Computed values

With DFT-HSE06, we obtain for tetragonal VAu4 (space group I4/mmm) (+3% (001) biaxial strain) a calculated band gap of 0.00 eV. Calculations on BaIn2O4 (space group P21/m) with DFT-HSE06 yield a volume of 15.7 Å³/atom. In experiments on BaIn2O4 (P21/c), the volume is 14.68 Å³/atom (diffraction). With MACE-MPA-0 (machine-learned potential), we obtain for trigonal Ta5TiC3 (space group P3m1) a lowest optical phonon at the zone centre (negative if imaginary) of 45.14 cm⁻¹. Calculations on tetragonal Mn2B (space group I4/mcm) (under 8 GPa pressure) with optB88-vdW yield a density of states within about 0.2 eV of the Fermi level of 0.784 states/eV per atom. Calculations on tetragonal Fr2AgScBr2Cl4 (space group I4/mmm) with DFT-PBEsol (remark: doubtful) yield an electron effective mass of 0.58 m_e. With DFT-PBEsol, we obtain for Gd2BiO2 (space group I4/mmm) (+1% uniaxial strain along [001]) a lattice constant a of 3.864 Å, a lattice constant c of 13.62 Å, a density of 9.071 g/cm³, a mean distance to the nearest neighbour of 2.505 Å, a shortest distance from Gd to its first shell of neighbours of 2.244 Å and a longest distance from Gd to its first shell of neighbours of 2.244 Å. As measured, unstrained Gd2BiO2 (I4/mmm) has a = 3.918 Å (powder). Calculations on tetragonal Ag4TiS4 (space group I-42m) with DFT-PBEsol (remark: doubtful) yield a hole mass (harmonic mean over directions) of 1.193 m_e, a transverse speed of sound in a polycrystal of 1.655 km/s and an elastic Debye temperature of 201.8 K. With PET-OMAD-S (machine-learned potential), we obtain for monoclinic Cd4Hg2Se4TeS (space group Cm) a volume of 28.7 Å³/atom. With HSE12s, we obtain for tetragonal Hf4W (space group I4/m) a calculated band gap of 0.00 eV. With rSCAN, we obtain for rhombohedral SnGe (space group R-3m) a density of states within about 0.2 eV of the Fermi level of 0.137 states/eV per atom. Calculations on rhombohedral Ti2Ge5C7 (space group R3m) with PET-OMat-S+D3(BJ) (machine-learned potential) yield a lowest optical phonon at the zone centre (negative if imaginary) of 53.47 cm⁻¹. With DFT-PBEsol, we obtain for tetragonal Y2CoCuC (space group P4/mmm) a lowest optical phonon at the zone centre (negative if imaginary) of 45.39 cm⁻¹, a resistivity from phonons at 300 K (in the basal plane) of 21.68 μΩ cm, a resistivity from phonons at 300 K (along c) of 10.93 μΩ cm, an electron-phonon coupling constant λ of 0.241 and an electrons' mean free path at 300 K of 10.49 nm. Calculations on monoclinic Sc4BiTe4 (space group C2/m) with DFT-PBEsol (remark: without LO-TO splitting) yield a highest zone-center phonon of 229 cm-1. With DFT-PBEsol, we obtain for orthorhombic Sc2FeRuIn2 (space group Amm2) a volume of 17.2 Å³/atom. With DFT-r2SCAN, we obtain for orthorhombic SiSn (space group Imm2) (under 2 GPa pressure) a longest distance from Si to its first shell of neighbours of 2.605 Å and a change in volume of -3.157 %. With DFT-PBEsol, we obtain for tetragonal Sc2S (space group P4/nmm) ((100)-plane biaxial strain: +1.5%, cell clamped out of plane) a density of states within about 0.2 eV of the Fermi level of 0.884 states/eV per atom, an energy relative to the unstrained cell of 4.695 meV/atom and a mean in-plane stress, positive in tension of 2.349 GPa. With DFT-PBEsol, we obtain for hexagonal Li6AgAuO2 (space group P-6m2) an elastic constant C11 of 36.24 GPa, an elastic constant C12 of 21.71 GPa, an elastic constant C13 of -0.82 GPa, an elastic constant C33 of 119.8 GPa and an elastic constant C44 of -4.84 GPa. Calculations on CdZn3Se2Te2 (space group Pm) (-2.4% biaxial strain in the (010) plane) with DFT-r2SCAN yield a lowest optical phonon at the zone centre (negative if imaginary) of 37.95 cm⁻¹. Calculations on monoclinic Sn2Si3 (space group Cm) with PET-OMAD-S (machine-learned potential) yield a formation energy of 0.11 eV/atom. With PET-MAD-S 1.6 (machine-learned potential), we obtain for trigonal In2GaTe3 (space group P-3m1) a lowest optical phonon at the zone centre (negative if imaginary) of 61.06 cm⁻¹. Calculations on cubic LiPtIn2 (space group Fm-3m) with vdW-DF yield a volume of 19.3 Å³/atom. Calculations on monoclinic TeO2 (space group C2) (under 6 GPa pressure) with DFT-PBEsol yield a lowest optical phonon at the zone centre (negative if imaginary) of 125.3 cm⁻¹, a mean lattice thermal conductivity at 300 K of 3.852 W/(m K) and a mean lattice thermal conductivity at 300 K with a single isotope of each element of 3.873 W/(m K). In experiments on TeO2 (paratellurite, P41212) at ambient pressure, the thermal conductivity is 3 W/(m K) (single crystal). With DFT-PBEsol, we obtain for PdCu5 (space group P-62m) (on the lattice of PdZn5) a resistivity from phonons at 300 K (in the basal plane) of 4.648 μΩ cm, a resistivity from phonons at 300 K (along c) of 5.555 μΩ cm, an electron-phonon coupling constant λ of 0.210 and an electrons' mean free path at 300 K of 18.34 nm. With DFT-PBEsol, we obtain for tetragonal Ti2LiSb3 (space group P-4m2) (in the Ti2ZnSb3 lattice) a resistivity times mean free path, ρλ (along c) of 24.70 10⁻¹⁶ Ω m². With DFT (LDA), we obtain for In4SSe (space group C2/m) a density of states within about 0.2 eV of the Fermi level of 0.268 states/eV per atom. Calculations on Ba2SrRuO6 (space group I4/m) (-1.5% biaxial strain in the (001) plane, other dimensions held) with r2SCAN+D3(BJ) (remark: not the ground state) yield a density of states within about 0.2 eV of the Fermi level of 0.428 states/eV per atom, a spin polarisation near the Fermi level of 99.99 % and a largest spin moment on one atom of 1.183 μB. With HISS, we obtain for tetragonal SrTi2Ir3 (space group P4/mmm) a calculated band gap of 0.00 eV. With DFT-PBEsol, we obtain for MoMn5 (space group C2/m) a density of states within about 0.2 eV of the Fermi level of 1.399 states/eV per atom, a spin polarisation near the Fermi level of 37.24 %, a shear modulus (Hill average) of 86.33 GPa, a Young's modulus (Hill average) of 232.9 GPa, a largest spin moment on one atom of 1.592 μB and a Poisson's ratio (Hill average) of 0.349. With DFT-r2SCAN, we obtain for trigonal CaTlSbCl6 (space group P312) a volume of 32.7 Å³/atom. Calculations on cubic Co7Cu (space group Fm-3m) with DFT (LDA) yield a volume of 10.1 Å³/atom. With DFT-PBEsol, we obtain for Ba2ZnGa (space group P4/mmm) a resistivity times mean free path, ρλ (mean over directions) of 18.04 10⁻¹⁶ Ω m², a resistivity times mean free path, ρλ (in the basal plane) of 20.52 10⁻¹⁶ Ω m², a resistivity times mean free path, ρλ (along c) of 14.52 10⁻¹⁶ Ω m², a Poisson's ratio (Hill average) of 0.219, a longitudinal speed of sound in a polycrystal of 3.089 km/s and a transverse speed of sound in a polycrystal of 1.853 km/s. Calculations on orthorhombic Rb2ZnO2 (space group Ibam) with DFT-PBEsol yield an electron effective mass of 0.32 m_e.